First-principles data

HSE06 run on Au5Ag4In2 [Pbam] (remark: doubtful: it includes the strain energy of another functional's geometry) finished: enthalpy of formation = -0.08 eV per atom
HSE06 run on In4Al4P5Sb3 [Pm], P_Sb⁰ (next to 1 Al and 3 In), 64-atom host supercell finished: calculated largest spacing between adjacent energy levels near the Fermi level = 0.968 eV, calculated energy separation between the highest filled and lowest empty states = 0.968 eV
vdW-DF-C09 run on Co2Ni3Cu2 [Cm] (remark: doubtful: it includes the strain energy of another functional's geometry) finished: enthalpy of formation = 0.05 eV per atom
r2SCAN+D3(BJ) run on TiS2I2 [C2/m], freestanding sheet, 3-layer slab finished: calculated E_g (direct) = 1.058 eV
r2SCAN run on Rb4IrO4 [C2/m] (remark: doubtful) finished: effective mass of electrons = 4.01 mₑ
rVV10 run on SnGe2ZnO4 [Pm] finished: K_0 = 28 GPa
SOGGA11 run on NbRuNiAl [I-4m2] finished: average DOS within approximately ±0.4 eV of the Fermi level = 0.671 states/eV per atom
PET-OMat-S (machine-learned potential) run on ordered Ga0.5Al0.5Sb [C222], Ga_Al⁰ (site 1 of 2), pure-element reservoirs, 24-atom supercell finished: energy of formation = 0.01 eV
DD-r2SCANH run on Na4MgSi2Se6 [C2] finished: calculated largest spacing between adjacent energy levels near the Fermi level = 4.535 eV, calculated energy separation between the highest filled and lowest empty states = 4.535 eV [experiment: band gap = 2.85 eV (UV-vis-NIR diffuse reflectance)]
r2SCAN+SOC run on Ru3Ga2Al [Cmmm], (0 1 0) surface, thickness t = 19.0 Å finished: average DOS within approximately ±0.2 eV of the Fermi level = 0.900 states/eV per atom
DD-r2SCANH run on YLuO3 [Cm] finished: calculated largest spacing between adjacent energy levels near the Fermi level = 6.756 eV, calculated energy separation between the highest filled and lowest empty states = 6.756 eV
PBEsol run on Pb2CdSe2Te [P-3m1] finished: enthalpy of formation = -0.43 eV per atom
r2SCAN run on MoFe4 [I4/m], (1 1 0) surface, thickness t = 13.5 Å (remark: doubtful) finished: total magnetic moment per atom = 1.94 μB per atom
MS-PBEl run on KCuF3 [Pm-3m], neutral F vacancy, 40-atom cell, from the pure elements (remark: doubtful: it includes the strain energy of another functional's geometry) finished: energy of formation = 2.71 eV
MS-PBEl run on LaYS2 [R-3m], (11-20) surface, thickness t = 5.9 Å (remark: doubtful: it includes the strain energy of another functional's geometry) finished: surface energy per unit area = 0.93 J m-2
PBEsol run on Nb3CN2 [P2_1], (1 1 0) surface, thickness t = 8.8 Å finished: average DOS within approximately ±0.2 eV of the Fermi level = 0.534 states/eV per atom
TPSS run on hexagonal tantalum disilicide, Sb_Ta, x_Sb = 16.7% finished: average DOS within approximately ±0.4 eV of the Fermi level = 0.269 states/eV per atom
PBEsol run on CaMnF6 [Fm-3m] finished: total magnetic moment per atom = 0.38 μB per atom
PBEsol run on Ti3TaIn2 [P-3m1] finished: lowest zone-centre optic mode frequency (negative when imaginary) = 95.83 cm⁻¹
r2SCAN+D3(BJ) run on TiMo3S6Se2 [Pmm2], V_Mo⁰ (next to 6 S), 24-atom host supercell (remark: doubtful: the cell, or its vacuum, may be too small for this result) finished: average outward breathing displacement of the defect's nearest neighbours = 0.114 angstrom, maximum host-atom displacement = 0.653 angstrom
revPBE0 run on Zr3Pd4Sb4 [I-42m], V_Sb⁰ (site 1 of 2), 33-atom host supercell (remark: doubtful) finished: total magnetization of the cell = 0.500 Bohr magnetons, maximum local spin moment = 0.093 Bohr magnetons
HSE06 run on K2PtCl6-type rubidium hexachlorotitanate finished: enthalpy of formation = -1.95 eV per atom [experiment: formation enthalpy = -1767 kJ/mol]
r2SCAN run on Ta4InSe4S4 [F-43m], (001) surface, 15.6 Å film finished: calculated bandgap energy = 0.00 eV
HSE06 run on InBiO4 [P2/c], In_Bi⁰, pure-element reservoirs, 24-atom supercell finished: energy of formation = 1.33 eV